formula, symmetry, system, observed, functional, remark, result
MgGeN₂, P3m1, -, "MgGeN2 (Pna21): band gap = 4.28 eV (film, optical transmittance)", GW (G0W0 from PBE), -, calculated smallest direct gap 1.004 eV
ordered Hf₀.₅Ti₀.₅Se₂, Pm, -, -, PBE, -, energy relative to the P21/m order with 50% unlike pairs -1.331 meV/atom
ordered Sc₀.₇₅Al₀.₂₅N, P-43m, +1.5% strain applied along the [110] axis, -, GLLB-SC, -, hole mass (harmonic mean over directions) 2.489 m_e
NbVNi₆, C2/m, +2% strain applied along the [001] axis, -, PBE, -, density of states within about 0.2 eV of the Fermi level 0.536 states/eV per atom
ordered GaSe₀.₅S₀.₅, P6₃mc, +2% strain applied along the [1-100] axis, -, mBJ, -, hole mass (harmonic mean over directions) 0.468 m_e
Li₂O, Pn-3m, -, Li2O (Fm-3m): volume = 8.26 Å³/atom (diffraction), MACE-MPA-0 (machine-learned potential), -, volume 13 Å³ per atom
SiGe, Cm, +0.8% biaxial strain in the (001) plane, -, GFN1-xTB (tight binding), -, "energy relative to the unstrained cell 1.424 meV/atom; mean in-plane stress, positive in tension 1.217 GPa"
Mg₅ZnO₆, P31m, -, -, PBEsol, -, hole mass (harmonic mean over directions) 1.007 m_e
IrNi₂Cu, Cmcm, -, -, optB88-vdW, -, density of states within about 0.4 eV of the Fermi level 1.371 states/eV per atom; spin polarisation near the Fermi level -5.29 %; largest spin moment on one atom 0.180 μB
AgAlPt₃O₈, R3m, under biaxial strain of +2% in the (0001) plane, -, PBEsol, -, volume 12 Å³ per atom
TaReS₂Te₂, P3m1, -, -, LDA, -, density of states within about 0.2 eV of the Fermi level 0.864 states/eV per atom
Pb4SnS4Te, R3m, +1.5% uniaxial strain along [010], -, PBEsol, doubtful: the gap is so narrow that the bands may be crossed or inverted, calculated band gap 0.0 eV